First-principles data

When wurtzite SiGe (P63mc) (-2.4% biaxial strain in the (0001) plane) is calculated with DFT-PBEsol, the second-order elastic constant C33 is 208.4 GPa, the second-order elastic constant C44 is 44.73 GPa, the elastic strain energy is 16.70 meV per atom, the average in-plane stress (tensile positive) is -5.388 GPa, the isotropic Poisson ratio (VRH) is 0.246 and the isotropic aggregate VP is 6.526 km s⁻¹. We ran DFT-PBEsol on wurtzite ZnS (P63mc) and found that its second-order elastic constant C33 is 150.7 GPa, its second-order elastic constant C44 is 28.37 GPa, its isotropic Poisson ratio (VRH) is 0.313, its isotropic aggregate VP is 5.430 km s⁻¹, its isotropic aggregate VS is 2.834 km s⁻¹ and its Debye temperature (elastic) is 352.7 K. Experiment gives it a C33 of 138 GPa (single crystal, ultrasonic), a C44 of 28.6 GPa and a Poisson's ratio of 0.31 (single crystal). Experiment gives ZnS (F-43m) a longitudinal speed of sound of 5.4 km/s (from the elastic moduli and density) and a transverse speed of sound of 2.78 km/s (from the shear modulus and density). Experiment gives ZnS (phase not stated) a Debye temperature of 315 K (calorimetric, limit T to 0 K). When tetragonal B3N2P (I-4m2, no. 119) is calculated with GFN1-xTB (tight binding), the second-order elastic constant C33 is 535.2 GPa, the second-order elastic constant C44 is 264.2 GPa, the isotropic Poisson ratio (VRH) is 0.173, the empirically estimated Vickers hardness is 34.92 GPa, the isotropic aggregate VP is 13.43 km s⁻¹ and the isotropic aggregate VS is 8.442 km s⁻¹. We ran DFT-PBEsol on CdZnS2 (P-4m2) and found that its second-order elastic constant C33 is 92.85 GPa, its second-order elastic constant C44 is 33.18 GPa, its isotropic Poisson ratio (VRH) is 0.343, its isotropic aggregate VP is 4.710 km s⁻¹, its isotropic aggregate VS is 2.300 km s⁻¹ and its Debye temperature (elastic) is 274.9 K. We ran DFT-PBEsol on rhombohedral Ta3W3Al2 (R32, no. 155) and found that its second-order elastic constant C33 is 341.4 GPa, its second-order elastic constant C44 is 122.2 GPa, its isotropic Poisson ratio (VRH) is 0.303, its isotropic aggregate VP is 4.929 km s⁻¹, its isotropic aggregate VS is 2.619 km s⁻¹ and its Debye temperature (elastic) is 345.2 K. We ran DFT-PBEsol on trigonal Nb2TiC3 (P-3m1, no. 164) and found that its second-order elastic constant C33 is 534.9 GPa, its second-order elastic constant C44 is 233.3 GPa, its free-carrier plasma energy averaged over all directions is 6.171 eV, its free-carrier plasma energy in the ab plane is 6.099 eV, its ωp ∥ c is 6.310 eV and its ρ0λ averaged over transport directions is 9.104 10⁻¹⁶ Ω m². We ran DFT-PBEsol on tetragonal In2BP3 (I-4m2, no. 119) and found that its second-order elastic constant C33 is 155.1 GPa, its second-order elastic constant C44 is 48.47 GPa, its isotropic Poisson ratio (VRH) is 0.298, its empirically estimated Vickers hardness is 6.057 GPa, its isotropic aggregate VP is 5.501 km s⁻¹ and its isotropic aggregate VS is 2.953 km s⁻¹. When trigonal Hf2TiCN2 (P3m1, no. 156) is calculated with DFT-PBEsol, the second-order elastic constant C33 is 474.7 GPa, the second-order elastic constant C44 is 201.5 GPa, the free-carrier plasma energy averaged over all directions is 6.174 eV, the free-carrier plasma energy in the ab plane is 6.507 eV, the ωp ∥ c is 5.447 eV and the ρ0λ averaged over transport directions is 9.669 10⁻¹⁶ Ω m². We ran DFT (r2SCAN) on rhombohedral Ti3Mo3Al2 (R32, no. 155) and found that its second-order elastic constant C33 is 265.5 GPa, its second-order elastic constant C44 is 67.99 GPa, its isotropic Poisson ratio (VRH) is 0.334, its isotropic aggregate VP is 6.260 km s⁻¹, its isotropic aggregate VS is 3.122 km s⁻¹ and its Debye temperature (elastic) is 416.6 K. When Ti3Ru2Al (P4/mmm) is calculated with DFT-PBEsol, the second-order elastic constant C33 is 190.6 GPa, the second-order elastic constant C44 is 101.7 GPa, the free-carrier plasma energy averaged over all directions is 2.797 eV, the free-carrier plasma energy in the ab plane is 2.804 eV, the ωp ∥ c is 2.784 eV and the ρ0λ averaged over transport directions is 17.86 10⁻¹⁶ Ω m². We ran DFT-PBEsol on trigonal ordered In0.5Sc0.5N (P3m1, no. 156) and found that its second-order elastic constant C33 is 157.6 GPa, its second-order elastic constant C44 is 48.30 GPa, its isotropic Poisson ratio (VRH) is 0.349, its isotropic aggregate VP is 6.181 km s⁻¹, its isotropic aggregate VS is 2.980 km s⁻¹ and its Debye temperature (elastic) is 406.3 K. We ran DFT-PBEsol on tetragonal Cu3TaS4 (copper tantalum sulfide) (I-42m, no. 121) and found that its second-order elastic constant C33 is 113.8 GPa, its second-order elastic constant C44 is 21.71 GPa, its isotropic Poisson ratio (VRH) is 0.402, its isotropic aggregate VP is 4.556 km s⁻¹, its isotropic aggregate VS is 1.849 km s⁻¹ and its Debye temperature (elastic) is 237.1 K.